DFT results

Within PBEsol, Rb4Cu3AuO8 (Cm) (remark: doubtful: it relaxed to a cell whose proportions differ from the given one's by over 8%) is found to have a cell volume per atom of 20 Å^3/atom. Within PBEsol, Ag2CaTeSe4 (Imma) is found to have a cell volume per atom of 23 Å^3/atom. Within r²SCAN, Ta5WCo4 (P4/mmm) is found to have a cell volume per atom of 15 Å^3/atom. Within HISS, Cu4AuSn (C2) is found to have a cell volume per atom of 14 Å^3/atom. Within PBEsol, AuRbTe (P6_3/mmc) is found to have a cell volume per atom of 33 Å^3/atom. Experimentally, it has a volume of 32.81 Å³/atom (diffraction). Within r2SCAN+D3(BJ), InSbTe2S (Cm) is found to have a cell volume per atom of 30 Å^3/atom. Within PBEsol, ZnNi3CoTi3 (Cm) is found to have a cell volume per atom of 13 Å^3/atom. Within HISS, Hf3TaSiGe (Aem2) is found to have a cell volume per atom of 18 Å^3/atom. Within HSE06, SrAsO3 (C2/m) is found to have a cell volume per atom of 12 Å^3/atom. RhTlFr2F6 (Fm-3m) was studied in r²SCAN, where its cell volume per atom equals 20 Å^3/atom. AlHf2C MAX phase (P6_3/mmc) was studied in r²SCAN, where its cell volume per atom equals 17 Å^3/atom. FeNi2Pt4 (Immm) was studied in PBEsol, where its cell volume per atom equals 13 Å^3/atom. Within r²SCAN, GaAuCa2 (Fm-3m) is found to have a cell volume per atom of 24 Å^3/atom. Within r²SCAN, BaSr2Ca3 (P4/mmm) is found to have a cell volume per atom of 51 Å^3/atom. Within PET-OMat-S (machine-learned potential), SnNi2Pu2 (P4/mbm) (remark: not the ground state) is found to have a cell volume per atom of 20 Å^3/atom. Within r²SCAN, SnHgPb2Te4 (P2/m) is found to have a cell volume per atom of 33 Å^3/atom.